DFT results

Formula & Space group & System & Theory & Cell volume per atom [Å³ per atom] & lab value \\
\hline
trigonal ordered Sn$_{0.5}$Ge$_{0.5}$ & P3m1 & +2.4% equibiaxial strain in (0001) & PET-OMat-S (machine-learned potential) & 31 & - \\
SnSi5C2Ge4 & Pm & -1.5% biaxial strain in the (001) plane & GGA-PBEsol & 17 & - \\
zinc-blende VN & - & - & WC & 11 & VN (Fm-3m): volume = 8.77 Å³/atom (diffraction) \\
monoclinic ordered MoSe$_{0.5}$Te$_{1.5}$ & Pm & - & DFT-LDA & 23 & - \\
Cu2ZnGeTe4 & I-42m & +0.5% biaxial strain in the (001) plane & r²SCAN & 27 & - \\
rhombohedral B2 Eu1 O6 Zr1 & R$\bar{3}$c & - & PBE+U & 13 & - \\
c-Si & - & - & r²SCAN & 20 & volume = 20.02 Å³/atom (298 K, diffraction) \\
AlH2F & P4/mmm & - & GGA-PBEsol & 11 & - \\